DFT results

* NiIn<sub>2</sub> in P-3m1, no. 164: MACE-MPA-0 (machine-learned potential) volume 20.3 Å³/atom
* Pd: PBE bulk modulus 169 GPa [measured: bulk modulus 176 GPa (cast)]
* Zn3Pb5O8 in P4mm: LDA volume 17.1 Å³/atom
* Co3O4 in Fd-3m: PBE lattice constant a 8.101 Å, density 6.017 g/cm³, mean distance to the nearest neighbour 1.929 Å, shortest distance from Co to its first shell of neighbours 1.928 Å, longest distance from Co to its first shell of neighbours 1.932 Å [measured: a = 8.084 Å (296 K, diffraction), density 6.07 g/cm³ (spinel)]
* Ba2LaNbO6 in C2/m, +0.75% biaxial strain in the (010) plane: PET-OMat-S (machine-learned potential) volume 16.8 Å³/atom [measured: unstrained Ba2LaNbO6 (C2/m): volume 16.10 Å³/atom (diffraction)]
* roquesite (CuInS<sub>2</sub>): PET-MAD-S 1.6+D3(BJ) (machine-learned potential) volume 20.9 Å³/atom [measured: volume 21.20 Å³/atom (diffraction)]
* BAs in Fmm2, no. 42: GFN1-xTB (tight binding) volume 17.6 Å³/atom [measured: BAs (F-43m): volume 13.63 Å³/atom (diffraction)]
* cotunnite-type CaF<sub>2</sub>: r2SCAN longest distance from Ca to its first shell of neighbours 2.436 Å
* ScInO<sub>3</sub> in I4/mcm, no. 140: SevenNet-l3i5 (machine-learned potential) (remark: without LO-TO splitting) highest zone-center phonon 930 cm-1
* CoNiZnSn in P4mm, no. 99, +2.4% biaxial strain in the (001) plane, other dimensions held: LDA magnetic moment 0.15 μB/atom
* Ge<sub>2</sub>SbVO<sub>6</sub> in Amm2, no. 38: AM05 computed band gap 1.56 eV
* CoIrGe<sub>2</sub>Si<sub>2</sub> in R-3m, no. 166: RPBE density of states within about 0.2 eV of the Fermi level 0.412 states/eV per atom
* IrRhPt<sub>6</sub> in P-6m2, no. 187, -2.4% biaxial strain in the (0001) plane: r2SCAN density of states within about 0.2 eV of the Fermi level 1.484 states/eV per atom, energy relative to the unstrained cell 29.18 meV/atom, mean in-plane stress, positive in tension -14.35 GPa
* CuS<sub>2</sub> in Pnnm, no. 58, +0.5% uniaxial strain along [100]: PBE density of states within about 0.2 eV of the Fermi level 0.445 states/eV per atom, energy relative to the unstrained cell 0.091 meV/atom, uniaxial stress, positive in tension 0.466 GPa
* ZrO2 in P42/nmc: HSE06@PBE computed smallest direct gap 6.144 eV [measured: ZrO2 (tetragonal, P42/nmc): smallest direct gap 5.87 eV (film, nanostructure, 5 nm layers in Al2O3 nanolaminate, Al2O3 absorption subtracted, optical transmission and reflection)]
* NbTiCN in R3m, no. 160: PBEsol volume 10.2 Å³/atom
* gamma-Si<sub>3</sub>N<sub>4</sub>: PBEsol electron effective mass 0.38 m_e [measured: Si3N4 (amorphous): electron mass 0.5 m_e (film, approximate value)]
* AlBN2 in P-6m2: PBE+D3(BJ) lattice constant a 2.868 Å, density 2.080 g/cm³, mean distance to the nearest neighbour 1.656 Å
* RuIrCo2 in P4/mmm: PET-OMat-S (machine-learned potential) formation energy 0.09 eV/atom
* CsO3Cl in Pmn21: PBE electron effective mass 1.61 m_e
* Zr4NbN5 in Immm: r²SCAN+rVV10 computed band gap 0.00 eV
* Al4TeSe2S, sheet, +6% biaxial strain in its plane: LDA energy relative to the unstrained cell 54.70 meV/atom, mean in-plane stress, positive in tension 4.356 N/m
* α-quartz SiO<sub>2</sub>, -3% biaxial strain in the (0001) plane: Tersoff (force field) volume 13.3 Å³/atom [measured: unstrained SiO2 (P3221): volume 12.55 Å³/atom (diffraction)]
* orthorhombic perovskite BaTiO<sub>3</sub>, +1% uniaxial strain along [010]: PBE static dielectric constant 118.9 [measured: unstrained BaTiO3 (orthorhombic perovskite, Amm2): static permittivity 800 (213 to 268 K, approximate, below 100 MHz)]
* Ta3NbS8, sheet: PBEsol work function 6.02 eV
* rock salt PbSe: PBE volume 30.3 Å³/atom [measured: volume 28.71 Å³/atom (diffraction)]
* Ti<sub>3</sub>Hg in Pm-3m, no. 221: revPBE volume 18.1 Å³/atom [measured: volume 18.07 Å³/atom (diffraction)]
* Au2InScF6 in Fm-3m: PBEsol volume 14.6 Å³/atom
* Y2TaNbO8 in C2: MACE-MPA-0 (machine-learned potential) volume 12.8 Å³/atom
* MgSn2TeO6 in Fm-3m: TPSS computed smallest direct gap 2.251 eV
* Ti<sub>2</sub>InN in P6<sub>3</sub>/mmc, no. 194: LDA formation energy -1.48 eV/atom
* NaBiNb<sub>2</sub>O<sub>6</sub> in P4mm, no. 99: MACE-MPA-0 (machine-learned potential) (remark: without LO-TO splitting) highest zone-center phonon 619 cm-1